First-principles data

Compound & Space group & Case & Functional & Volume per atom [A^3/atom] & expt. \\
\hline
α-Ti & - & +0.5% biaxial strain in the (0001) plane & MEAM (force field) & 17.7 & unstrained Ti (P63/mmc): volume = 17.66 Å³/atom (diffraction) \\
TaVO$_5$ & Pm, #6 & at 6 GPa & PET-OMat-S (machine-learned potential) & 12.1 & TaVO5 (Pnma) at ambient pressure: volume = 16.19 Å³/atom (diffraction) \\
LiGaS$_2$ & P3m1, #156 & - & PET-MAD-S 1.6 (machine-learned potential) & 20.0 & LiGaS2 (Pna21): volume = 20.01 Å³/atom (diffraction) \\
HfVNb$_2$N$_4$ & P2/m, #10 & +0.8% biaxial strain in the (100) plane & PBE & 10.6 & - \\